DFT results

r2SCAN predicts that Fe6Al2C(110) surface in Fm-3m has a work function of 4.21 eV.

r2SCAN predicts that Zr4TlC2(10-13) surface in P6_3/mmc has a work function of 3.25 eV.

r2SCAN+rVV10 predicts that a neutral vacant Hg site (VHg) in Zr15Ag2Hg2Sb in R-3c (Hg-rich regime) has a defect formation energy of 3.97 eV.

the study of a defect (r2SCAN, against HSE06's band edges) predicts that a H interstitial defect (H_i) in BeGeAs2 in Pna2_1 has a formation energy of the defect with the Fermi level at mid-gap, under growth conditions that favour it of 2.18 eV.

HSE06 predicts that BaNb8O14 in Pbam has an average volume per atom of 12.3 A^3/atom.

HSE06 gives AcP in Fm-3m a ΔE_f of -1.70 eV atom⁻¹.

r2SCAN+rVV10 gives SnTe3(113) surface in P4/mmm a surface formation energy of 0.36 J m⁻².

r2SCAN predicts that Co3Pt5(221) surface in Cmmm has a work function of 5.18 eV.

r2SCAN gives Ge2Si(105) surface in Imma a surface formation energy of 1.29 J m⁻².

r2SCAN+rVV10 gives PbS in C2/m an average volume per atom of 34.5 A^3/atom. When PbS (Fm-3m) is measured, the volume is 25.86 Å³/atom (120 K, diffraction).

r2SCAN+rVV10 predicts that CuBe2AlTe4(001) surface in I-42m has a surface formation energy of 0.69 J m⁻².

r2SCAN predicts that Ta12C11As2 in P-3m1 has an average volume per atom of 12.6 A^3/atom.

HSE06 gives Cu3Mg5CoO9 in P-1 a ΔE_f of -1.92 eV atom⁻¹.

r2SCAN gives Ba4Be4Ge19 in I-43m an incompressibility of 66 GPa.

r2SCAN with independent particles and HSE06's gap, where absorption reaches 1 per μm predicts that Li11CuZr4Nb4Te8O48 in P1 (gap: HSE06, wavelength: 589, thickness: 500) (remark: 0.34 eV above the gap) has an optical absorption edge taken at α = 1 μm⁻¹ of 2.25 eV.

r2SCAN predicts that Nb2ReRuAu2 in P4mm has a crystallographic density D_x of 14.41 g cm⁻³, an energy relative to competing phases of 194 meV atom⁻¹, a cohesive energy of 5.63 eV atom⁻¹ and a Fermi-level density of states of 0.71 per eV per atom.

r2SCAN gives W4Te11SeO48(1-11) surface in P-1 a surface formation energy of 1.20 J m⁻².

r2SCAN predicts that Pd2AlSi(210) surface in P2_1 has a surface formation energy of 1.16 J m⁻².

r2SCAN predicts that MoB2 in R-3m has an incompressibility of 295 GPa. As measured, MoB2 (P6/mmm) has a bulk modulus of 317 GPa (powder, synchrotron XRD in a diamond anvil cell to 32.1 GPa).

r2SCAN predicts that Ho3Ni6Si2 in Im-3m has a crystallographic density D_x of 9.20 g cm⁻³, an energy relative to competing phases of -14 meV atom⁻¹ and a Fermi-level density of states of 0.25 per eV per atom.

r2SCAN gives AgCr2F7 in C2/c a modulus of rigidity of 33 GPa and an E of 81 GPa.

r2SCAN+U predicts that Ca3FeScSi3O12 in Ia-3 has a net magnetization of 0.00 μB/atom.

r2SCAN gives Al2Te3(111) surface in Cc (remark: may be polar) a surface formation energy of 0.40 J m⁻².

r2SCAN+U predicts that PbCo7F16 in C2 has an incompressibility of 88 GPa.

r2SCAN+rVV10 gives PdSe in P4_2/m a modulus of rigidity of 24 GPa and an E of 66 GPa.

r2SCAN gives BeWN2(100) surface in Pnnm an ionisation energy of 3.17 eV.

r2SCAN+rVV10 gives NaPb2BiS4(111) surface in P2/m a surface formation energy of 0.36 J m⁻².

r2SCAN gives Nb6Ni16Ge3As4(02-21) surface in R-3m (spin-restricted) a surface formation energy of 1.81 J m⁻².

r2SCAN+D4 gives Bi2O3 in P2/c a theoretical minimum direct band gap of 2.71 eV. Experiment gives Bi2O3 (β, tetragonal, P-421c) a band gap of 2.58 eV.

r2SCAN gives RaBaTi2Si3O12 in P213 a theoretical minimum direct band gap of 3.53 eV.

GW (G0W0@r2SCAN) gives W2SeS3 in P-6m2 (start: r²SCAN) a theoretical electronic band gap of 1.48 eV.

G0W0@r2SCAN predicts that Na2SO4 in Fddd has a theoretical G₀W₀ quasiparticle band gap of 9.34 eV.